Calculated properties

Q: What does DFT (PBEsol) give for BaCa4Te5 in C2/m (-3% biaxial strain in the (001) plane)?
A: The total (electronic + ionic) dielectric constant is 13.

Q: What does hybrid DFT (HSE06) give for WO₃ in Pnma (remark: doubtful)?
A: The calculated electronic band gap is 1.7 eV.
Measurements on WO3 (phase not stated) find a band gap of 2.6 eV (direct).

Task: estimate the hybrid DFT (HSE06) result for AgCuHf in I4mm (on the lattice of HfAuAg).
Answer: density of states N(E) averaged over approximately EF ± 0.2 eV 0.321 states/eV per atom and avg. Fermi velocity vF 2.068 10⁵ m/s

Q: What does DFT (r2SCAN) give for GaAlAsBi in P3m1?
A: The compression modulus is 56 GPa.

Q: What does optPBE-vdW give for GeSb₄Se₇ in P3̄m1?
A: The compression modulus is 31 GPa.

Task: estimate the GAM result for ZnAgPd₂ in Fm3̄m.
Answer: density of states N(E) averaged over approximately EF ± 0.2 eV 0.203 states/eV per atom and avg. Fermi velocity vF 9.136 10⁵ m/s

Q: What does DFT (LDA) give for CsCl-type RhIn in Pm-3m?
A: The average volume per atom is 16 Å3/atom.
Experiment gives it a volume of 16.32 Å³/atom (diffraction).

Task: estimate the hybrid DFT (HSE06) result for CrMo₂TaN₂ in P4mm (remark: doubtful).
Answer: net magnetization 0.3 μB/atom

Task: estimate the PET-OMAD-S (machine-learned potential) result for Hg4STe3 in R3m.
Answer: shear modulus (VRH average) 11.42 GPa, modulus of elasticity (Hill average) 31.45 GPa, single-crystal elastic constant C11 61.48 GPa, single-crystal elastic constant C12 32.60 GPa, single-crystal elastic constant C13 30.99 GPa and single-crystal elastic constant C33 70.98 GPa

Task: estimate the SCAN result for TaKF₆ in Fm3̄m (remark: doubtful: it includes the strain energy of another functional's geometry).
Answer: E_f -3.4 eV atom⁻¹

Q: What does DFT (PBEsol) give for Mn₃Ba₂As₂O₂ in I4̄m2 (remark: without LO-TO splitting)?
A: The maximum zone-center phonon frequency (no LO-TO splitting) is 410 1/cm.

Q: What does DFT (LDA) give for PdNiGe in P4/nmm?
A: The density of states N(E) averaged over approximately EF ± 0.2 eV is 0.162 states/eV per atom.

Task: estimate the DFT (r2SCAN) result for Hg₂La₃ in I4/mmm.
Answer: E_f -0.5 eV atom⁻¹

Q: What does DFT (r2SCAN) give for Ba2Ru2RhAuB4 in C222 (remark: without LO-TO splitting)?
A: The maximum zone-center phonon frequency (no LO-TO splitting) is 683 1/cm.

Task: estimate the hybrid DFT (HSE06) result for GeSn₃Te₃Se in Amm2.
Answer: calculated electronic band gap 0.2 eV

Q: What does hybrid DFT (HSE06) give for NiCaSi₂ in R3̄m?
A: The compression modulus is 89 GPa.